Simulation summary

Within PET-MAD-S 1.6 (machine-learned potential), R-Nb2O5 (C2/m) (-0.75% biaxial strain in the (100) plane) is found to have an atomic volume of 13.9 Å3/atom. Experimentally, unstrained Nb2O5 (C2/m) has a volume of 14.64 Å³/atom (diffraction).
orthorhombic Sn₂BiSbTe₅ (Cmc2₁) was studied in MGGAC (remark: doubtful: the gap is so narrow that the bands may be crossed or inverted), where its theoretical direct band gap equals 0.557 eV.
Within PET-OMat-S+D3(BJ) (machine-learned potential), FeNb2S6 (Cm) (+1.6% uniaxial strain along [010]) is found to have an atomic volume of 17.5 Å3/atom.
Within MACE-MPA-0 (machine-learned potential), cubic HfPdMnGa (F4̄3m) is found to have a lowest ω_opt(Γ) (< 0 if imaginary) of 128.2 cm-1.